First-principles data

We ran DFT (r2SCAN) on EuZnSn in P63/mmc and found that its maximum on-site magnetic moment is 6.87 Bohr magnetons, its net magnetization is 1.04 T, its unsigned degree of spin polarisation at E_F is 91 % and its magnetic energy difference ΔE = E_other − E_FM (lowest-energy other order) is 11 meV per magnetic atom.
We ran DFT (PBE) on Ce2AlSi3 in Imm2 and found that its maximum on-site magnetic moment is 0.48 Bohr magnetons, its net magnetization is 0.00 T, its unsigned degree of spin polarisation at E_F is 0.0 % and its magnetic energy difference ΔE = E_other − E_FM (lowest-energy other order) is -1 meV per magnetic atom.
When Na3Fe2O3N in P21 is calculated with DFT (r2SCAN), the maximum on-site magnetic moment is 3.37 Bohr magnetons, the net magnetization is 0.00 T and the magnetic energy difference ΔE = E_other − E_FM (lowest-energy other order) is -530 meV per magnetic atom.
We ran DFT (r2SCAN) on CeSi2 in I41/amd and found that its maximum on-site magnetic moment is 0.81 Bohr magnetons, its net magnetization is 0.17 T and its unsigned degree of spin polarisation at E_F is 14 %.
We ran DFT (r2SCAN) on Th3MnSb4N2 in P4mm and found that its maximum on-site magnetic moment is 4.05 Bohr magnetons, its net magnetization is 0.00 T, its unsigned degree of spin polarisation at E_F is 0.0 % and its magnetic energy difference ΔE = E_other − E_FM (lowest-energy other order) is -214 meV per magnetic atom.
When SrCrHO2 in P4/mmm is calculated with DFT (PBE), the maximum on-site magnetic moment is 2.01 Bohr magnetons, the net magnetization is 0.00 T, the unsigned degree of spin polarisation at E_F is 0.0 % and the magnetic energy difference ΔE = E_other − E_FM (lowest-energy other order) is -210 meV per magnetic atom.
We ran r2SCAN+U on PbFe2O4 in I-4 and found that its maximum on-site magnetic moment is 3.71 Bohr magnetons, its net magnetization is 0.00 T and its magnetic energy difference ΔE = E_other − E_FM (lowest-energy other order) is -300 meV per magnetic atom.
We ran r2SCAN+U on Yb2VO4 in I41/acd (remark: the magnetic order is undecided) and found that its maximum on-site magnetic moment is 1.40 Bohr magnetons, its net magnetization is 0.00 T and its unsigned degree of spin polarisation at E_F is 0.0 %.
We ran DFT (r2SCAN) on VO (vanadium monoxide) in C2/m and found that its maximum on-site magnetic moment is 2.10 Bohr magnetons and its net magnetization is 0.00 T.
When Ni3O4 in C2/m is calculated with r2SCAN+U, the maximum on-site magnetic moment is 1.68 Bohr magnetons, the net magnetization is 0.00 T, the unsigned degree of spin polarisation at E_F is 100 % and the magnetic energy difference ΔE = E_other − E_FM (lowest-energy other order) is -48 meV per magnetic atom.
When CrSbSe3 (chromium antimony triselenide) in Pnma is calculated with DFT (r2SCAN), the maximum on-site magnetic moment is 2.93 Bohr magnetons, the net magnetization is 0.29 T and the magnetic energy difference ΔE = E_other − E_FM (lowest-energy other order) is 1.8 meV per magnetic atom. Experiment gives it a saturation moment per atom of 0.6 μB (polycrystal, saturation magnetisation by VSM at 1.8 K).
We ran r2SCAN+U+rVV10 on KNiCl3 (potassium nickel trichloride) in Pm-3m and found that its maximum on-site magnetic moment is 1.63 Bohr magnetons, its net magnetization is 0.00 T and its magnetic energy difference ΔE = E_other − E_FM (lowest-energy other order) is -149 meV per magnetic atom.
When ReCoOs2Ir4 in P4/nmm is calculated with DFT (r2SCAN), the maximum on-site magnetic moment is 1.68 Bohr magnetons, the net magnetization is 0.00 T, the unsigned degree of spin polarisation at E_F is 0.0 % and the magnetic energy difference ΔE = E_other − E_FM (lowest-energy other order) is -17 meV per magnetic atom.
When Y2FeBr2 in P-3m1 is calculated with r2SCAN+rVV10, the maximum on-site magnetic moment is 2.34 Bohr magnetons, the net magnetization is 0.03 T and the unsigned degree of spin polarisation at E_F is 14 %.
When YMnAl in Imma is calculated with r2SCAN+rVV10, the maximum on-site magnetic moment is 3.80 Bohr magnetons, the net magnetization is 0.00 T, the unsigned degree of spin polarisation at E_F is 0.0 % and the magnetic energy difference ΔE = E_other − E_FM (lowest-energy other order) is -63 meV per magnetic atom.
We ran r2SCAN+U on KCoF4 in C2/c and found that its maximum on-site magnetic moment is 3.07 Bohr magnetons, its net magnetization is 0.00 T and its magnetic energy difference ΔE = E_other − E_FM (lowest-energy other order) is -59 meV per magnetic atom.
We ran DFT (r2SCAN) on YCo2Ga3 in P6/mmm and found that its maximum on-site magnetic moment is 0.92 Bohr magnetons, its net magnetization is 0.00 T, its unsigned degree of spin polarisation at E_F is 0.0 % and its magnetic energy difference ΔE = E_other − E_FM (lowest-energy other order) is -14 meV per magnetic atom.
When GdNiGa in P-62m is calculated with DFT (r2SCAN), the maximum on-site magnetic moment is 7.10 Bohr magnetons, the net magnetization is 1.61 T, the unsigned degree of spin polarisation at E_F is 1 % and the magnetic energy difference ΔE = E_other − E_FM (lowest-energy other order) is 1 meV per magnetic atom.
We ran DFT (r2SCAN) on Ti7Ta2C6 in R-3 (remark: the magnetic order is undecided) and found that its maximum on-site magnetic moment is 0.14 Bohr magnetons, its net magnetization is 0.10 T, its unsigned degree of spin polarisation at E_F is 38 % and its magnetic energy difference ΔE = E_other − E_FM (lowest-energy other order) is 0.8 meV per magnetic atom.
When MnU2N2 in I4/mmm is calculated with r2SCAN+rVV10, the maximum on-site magnetic moment is 4.19 Bohr magnetons, the net magnetization is 0.07 T, the unsigned degree of spin polarisation at E_F is 27 % and the magnetic energy difference ΔE = E_other − E_FM (lowest-energy other order) is -142 meV per magnetic atom.
When Np2MgIr3 in P63/mmc is calculated with DFT (r2SCAN), the maximum on-site magnetic moment is 3.38 Bohr magnetons, the net magnetization is 0.00 T, the unsigned degree of spin polarisation at E_F is 0.0 % and the magnetic energy difference ΔE = E_other − E_FM (lowest-energy other order) is -20 meV per magnetic atom.
We ran r2SCAN+U on LiCoSbO4 in Imma and found that its maximum on-site magnetic moment is 2.51 Bohr magnetons, its net magnetization is 0.00 T and its magnetic energy difference ΔE = E_other − E_FM (lowest-energy other order) is -10 meV per magnetic atom.
We ran PBE+U on Fe2SiO4F in C2/c and found that its maximum on-site magnetic moment is 3.86 Bohr magnetons, its net magnetization is 0.00 T and its magnetic energy difference ΔE = E_other − E_FM (lowest-energy other order) is -25 meV per magnetic atom.
When BaMn2P2 in I4/mmm is calculated with r2SCAN+rVV10, the maximum on-site magnetic moment is 3.67 Bohr magnetons, the net magnetization is 0.00 T and the magnetic energy difference ΔE = E_other − E_FM (lowest-energy other order) is -504.3 meV per magnetic atom. In the lab, it shows an ordered moment of 4.2 μB (ThCr2Si2-type tetragonal, powder, for Mn, neutron diffraction).